Computed values

Task: estimate the r²SCAN+rVV10 result for Sr(OH)2 in Imm2.
Answer: calculated band gap 3.90 eV

Q: What does HSE06 with spin-orbit coupling give for half-Heusler LaPdBi?
A: The excess of the least direct gap over the band gap by HSE06 with spin-orbit coupling is 0.52 eV and the narrowing of HSE06's band gap by spin-orbit coupling is 0.24 eV.

Q: What does r2SCAN give for MnTh2N4 (manganese thorium nitride) in I4/mmm?
A: The largest atomic moment is 2.28 μB, the magnetisation is 0.00 T and the lead of parallel spins over the best other order is -207.6 meV per magnetic atom.

Task: estimate the r²SCAN+rVV10 result for K2Cd3Te4 (potassium cadmium telluride) in P42/mcm.
Answer: energy of formation -0.77 eV/atom

Task: estimate the r2SCAN result for the Sc-Cu-Ga compound Sc2CuGa3 in Pmm2.
Answer: volume 17.0 Å³/atom

Q: What does HSE06 give for LiYTe2 in R-3m?
A: The calculated band gap is 1.67 eV.

Task: estimate the HSE06 result for KBe2(BO3)F2 in R32.
Answer: calculated least direct gap 8.40 eV
When KBe2(BO3)F2 (R32) is measured, the optical gap is 8.45 eV (UV absorption edge).

Task: estimate the r²SCAN+rVV10 result for KZn4As3 (potassium zinc arsenide) in R3m.
Answer: bulk modulus 49 GPa

Q: What does PBE give for BaPbZr2O6 (barium lead zirconium oxide) in R3?
A: The shear modulus is 57.1 GPa and the Young's modulus is 146 GPa.

Q: What does PBEsol give for guyanaite (CrO(OH)) in Pmn21?
A: The volume is 7.5 Å³/atom.
Experimentally, it has a volume of 7.82 Å³/atom (diffraction).

Q: What does r2SCAN give for CoFe2V3O8 in R-3m?
A: The magnetisation is 0.00 T, the size of the spin polarisation at Fermi level is 100 % and the lead of parallel spins over the best other order is -192 meV per magnetic atom.

Q: What does r²SCAN+U+rVV10 give for PbMnO(BO3) in Pnma?
A: The net moment is 0.57 μB/atom.

Q: What does r²SCAN+rVV10 give for Cs3Mo5S10F3 in P-1?
A: The net moment is 0.00 μB/atom.

Q: What does PBE give for YTi2VGe (yttrium titanium vanadium germanide) in P4/nmm?
A: The energy of formation is -0.38 eV/atom.

Task: estimate the HSEsol result for BaMgTeSe in P63mc.
Answer: energy of formation -1.59 eV/atom

Task: estimate the r²SCAN+U result for V(PO4)Cl in C2/c.
Answer: density 3.14 g/cm³ and energy above competing phases 33 meV/atom